r2SCAN+U gives trigonal CoMnWO₆ in No. 163 (remark: without LO-TO splitting) a top zone-centre optical mode of 800 cm^-1.

r2SCAN meta-GGA predicts that tetragonal La₂InGe₂ in No. 127 (remark: without LO-TO splitting) has a top zone-centre optical mode of 217 cm^-1.

PBEsol+U predicts that tetragonal CrTaNbO₆ in No. 102 (remark: without LO-TO splitting) has a top zone-centre optical mode of 804 cm^-1.

r2SCAN meta-GGA gives KScHBP2O9 in P-1 (remark: without LO-TO splitting) a top zone-centre optical mode of 3692 cm^-1.

r2SCAN meta-GGA gives cubic Cs₂LiCr(CN)₆ in No. 225 (remark: has imaginary modes; without LO-TO splitting) a top zone-centre optical mode of 2194 cm^-1.

r2SCAN meta-GGA gives monoclinic Ca₂RhSbO₆ in No. 14 (remark: without LO-TO splitting) a top zone-centre optical mode of 699 cm^-1.

r2SCAN+rVV10 gives orthorhombic ordered Ba₀.₂₅Sr₀.₇₅S in No. 65 (remark: without LO-TO splitting) a top zone-centre optical mode of 257 cm^-1.

r2SCAN meta-GGA gives ZnGa2TeO6 in C2/c (remark: without LO-TO splitting) a top zone-centre optical mode of 779 cm^-1.

r2SCAN meta-GGA gives LuScO3 in P63/mmc (remark: without LO-TO splitting) a top zone-centre optical mode of 690 cm^-1.

r2SCAN+U predicts that monoclinic ZnMoF₆ in No. 12 (remark: has imaginary modes; without LO-TO splitting) has a top zone-centre optical mode of 658 cm^-1.

r2SCAN+rVV10 predicts that Sr2SnS3 in Immm (remark: has imaginary modes; without LO-TO splitting) has a top zone-centre optical mode of 234 cm^-1.

r2SCAN+rVV10 gives monoclinic Sr₂SnSbAs in No. 11 (remark: without LO-TO splitting) a top zone-centre optical mode of 196 cm^-1.

r2SCAN+U predicts that Li3CrF6 in Pna21 (remark: without LO-TO splitting) has a top zone-centre optical mode of 641 cm^-1.

r2SCAN meta-GGA predicts that DyCuS2 in Pnma (remark: without LO-TO splitting) has a top zone-centre optical mode of 368 cm^-1.

r2SCAN+rVV10 gives Ca5MnSe6 in C2/m (remark: without LO-TO splitting) a top zone-centre optical mode of 257 cm^-1.

r2SCAN meta-GGA gives AgVTeO6 in P-31c (remark: has imaginary modes; without LO-TO splitting) a top zone-centre optical mode of 687 cm^-1.

r2SCAN meta-GGA predicts that TlY(SO4)2 in P-3m1 (remark: has imaginary modes; without LO-TO splitting) has a top zone-centre optical mode of 1281 cm^-1.

r2SCAN meta-GGA gives tetragonal Zn₂TiO₄ (remark: without LO-TO splitting) a top zone-centre optical mode of 712 cm^-1. In experiments on Zn2TiO4 (alloy, Fd-3m), the highest zone-centre phonon is 721 cm⁻¹ (295 K, polarized Raman).

r2SCAN meta-GGA gives monoclinic Ga₄SiO₈ in No. 12 (remark: without LO-TO splitting) a top zone-centre optical mode of 870 cm^-1.

r2SCAN meta-GGA gives hexagonal K₂CaSi₂O₅(CO₃) in No. 182 (remark: without LO-TO splitting) a top zone-centre optical mode of 1484 cm^-1.

r2SCAN meta-GGA gives rhombohedral AuTaF₆ in No. 148 (remark: has imaginary modes; without LO-TO splitting) a top zone-centre optical mode of 681 cm^-1.

r2SCAN meta-GGA predicts that gunningite (ZnSO₄·H₂O) (remark: without LO-TO splitting) has a top zone-centre optical mode of 3303 cm^-1.

r2SCAN+rVV10 gives GaSiPS in P3m1 (remark: without LO-TO splitting) a top zone-centre optical mode of 494 cm^-1.

r2SCAN meta-GGA predicts that trigonal ordered Ba₀.₅Sr₀.₅Ga₂O₄ in No. 162 (remark: has imaginary modes; without LO-TO splitting) has a top zone-centre optical mode of 854 cm^-1.

r2SCAN meta-GGA predicts that monoclinic Ca₂SnO₂S₂ in No. 12 (remark: without LO-TO splitting) has a top zone-centre optical mode of 595 cm^-1.

r2SCAN+rVV10 gives monoclinic LaAlTe₂ in No. 6 (remark: without LO-TO splitting) a top zone-centre optical mode of 284 cm^-1.

r2SCAN meta-GGA predicts that tetragonal PdAlCrO₆ in No. 102 (remark: without LO-TO splitting) has a top zone-centre optical mode of 761 cm^-1.

r2SCAN meta-GGA gives tetragonal YBiV₂O₈ in No. 119 (remark: without LO-TO splitting) a top zone-centre optical mode of 893 cm^-1.

r2SCAN meta-GGA predicts that cubic Nb₄Ni₂C in No. 227 (remark: without LO-TO splitting) has a top zone-centre optical mode of 658 cm^-1.

r2SCAN+U gives monoclinic MgFeF₅ in No. 14 (remark: without LO-TO splitting) a top zone-centre optical mode of 663 cm^-1.

r2SCAN+rVV10 gives tetragonal PaCl₄F in No. 87 (remark: without LO-TO splitting) a top zone-centre optical mode of 356 cm^-1.

r2SCAN meta-GGA gives hexagonal PrNiIn in No. 189 (remark: without LO-TO splitting) a top zone-centre optical mode of 181 cm^-1.